Computed values

With r2SCAN, we obtain for the magnesium gallium oxide Mg2Ga2O5 (C2/m) an atomic volume of 10.0 Å³ per atom. Calculations on the thallium copper oxide TlCuO (I4/mmm) with HSE06 yield a calculated electronic band gap of 1.12 eV. With PBEsol+DMFT at 600 K, paramagnetic, we obtain for the lithium nickel oxide LiNiO2 (P2/c) (double counting: following, kelvin: 600) a DMFT band gap in the paramagnetic phase of 1.1 eV, a largest long-lived local moment of the paramagnet along a single axis from dynamical mean-field theory of 1.8 μB and a largest DMFT instantaneous local moment m_inst along the spin quantisation axis of 1.88 μB. In the lab, LiNiO2 (R-3m) shows a band gap of 0.4 eV (powder). Calculations on Heusler Co2FeGe (Fm-3m) with PBE yield a mass density of 8.66 g/cm³, an E_compound − E_competing phases of -17 meV atom⁻¹, a crystal binding energy relative to isolated atoms of 4.83 eV/atom and a DOS at EF of 0.70 per eV per atom. With r2SCANh, we obtain for cubic KO3Ta a net magnetic moment μ of 0.00 Bohr magnetons per atom. With HSE06, we obtain for Cl3GeTl (P63) a calculated smallest direct gap of 4.08 eV. With r2SCAN+rVV10, we obtain for Cl3STa (P-421m) a net magnetic moment μ of 0.00 Bohr magnetons per atom. Calculations on the lithium cobalt germanide LiCoGe (P63/mmc) with r2SCAN yield an E_form of -0.10 eV/atom.